Simulation summary

Ir1 Pd1 V1 (#194) | SevenNet-0 (machine-learned potential) | mean atomic volume: 14 Å3/atom
Ge1 Mn2 (#194) | r²SCAN | mean atomic volume: 14 Å3/atom
Cu (copper) | GGA-PBEsol | mean atomic volume: 11 Å3/atom; vs observed: volume = 11.81 Å³/atom (diffraction)
Au1 I3 Rb4 (#65), at 6 GPa | GGA-PBEsol | mean atomic volume: 35 Å3/atom
In3 Ni3 Rh3 Sc2 Y1 (#44) | HSE | mean atomic volume: 16 Å3/atom
YSH (P63/mmc) | optPBE-vdW | mean atomic volume: 15 Å3/atom
Ge5Si3 (Pm) | GFN1-xTB (tight binding) | mean atomic volume: 23 Å3/atom
ordered LaIn0.5Ga1.5Al2 (#38), +0.8% uniaxial strain along [001] | HSE | mean atomic volume: 21 Å3/atom
Pb2SeTe (I-42d) | r²SCAN | mean atomic volume: 44 Å3/atom
Ga1 Mg1 (#63) | GGA-PBEsol | mean atomic volume: 19 Å3/atom; vs observed: Ga1 Mg1 (I41/a): volume = 19.16 Å³/atom (diffraction)
Co1 Cu5 (#123) | PET-OMat-S (machine-learned potential) | mean atomic volume: 12 Å3/atom
Ir1 O4 W1 (#109) | HSE12s | mean atomic volume: 11 Å3/atom
C1 Pb1 Sn2 (#122) | r²SCAN | mean atomic volume: 25 Å3/atom
La1 Mn2 P4 Ru2 Y1 (#21) | GGA-PBEsol | mean atomic volume: 15 Å3/atom
Ti3MoSi2 (Fmm2) | r²SCAN+SOC | mean atomic volume: 15 Å3/atom
ordered CuGa0.5Al0.5TeSe (#5) | GGA-PBEsol | mean atomic volume: 24 Å3/atom
Pt1 Sn8 Zn3 (#221) | r²SCAN | mean atomic volume: 24 Å3/atom
ordered In0.25Al0.75N (#38), -1.6% uniaxial strain along [100] | GGA-PBEsol | mean atomic volume: 12 Å3/atom
F4 Nb1 Rb2 (#139) | DFT-LDA | mean atomic volume: 17 Å3/atom
LaCuOTe (lanthanum copper oxytelluride) (#129) | GGA-PBEsol | mean atomic volume: 20 Å3/atom
Cu1 Hf1 Ir2 (#139) | r²SCAN | mean atomic volume: 15 Å3/atom
Cd3Al2O6 (I4/mmm), at 6 GPa | HSE | mean atomic volume: 11 Å3/atom
As1 Au1 Ge1 (#156) | HSE | mean atomic volume: 19 Å3/atom
Sn3Si6C (Imm2), at 1 GPa | GGA-PBEsol | mean atomic volume: 21 Å3/atom
double perovskite Ba2HoSbO6, -4.5% biaxial strain in the (001) plane | r²SCAN (remark: not the ground state) | mean atomic volume: 14 Å3/atom
Ba3 Nb2 O9 Sr1 (#164) | SevenNet-0 (machine-learned potential) | mean atomic volume: 16 Å3/atom; vs observed: Ba3 Nb2 O9 Sr1 (P63/mmc): volume = 16.33 Å³/atom (diffraction)
Ba1 O2 Rh1 (#63) | r²SCAN+D3(BJ) | mean atomic volume: 17 Å3/atom
Ce2O2Te (cerium oxytelluride) (#164) | HSE | mean atomic volume: 22 Å3/atom; vs observed: Ce2O2Te (I4/mmm): volume = 21.57 Å³/atom (diffraction)
Ru2 Si2 Yb1 (#139) | MACE-MPA-0 (machine-learned potential) | mean atomic volume: 17 Å3/atom
ordered MgS0.4Te0.6 (#119) | r²SCAN | mean atomic volume: 29 Å3/atom
F6 Pd1 Si1 (#166) | PET-MAD-S 1.6 (machine-learned potential) | mean atomic volume: 23 Å3/atom
Co1 Pd3 (#123), +2% biaxial strain in the (001) plane | HSE | mean atomic volume: 14 Å3/atom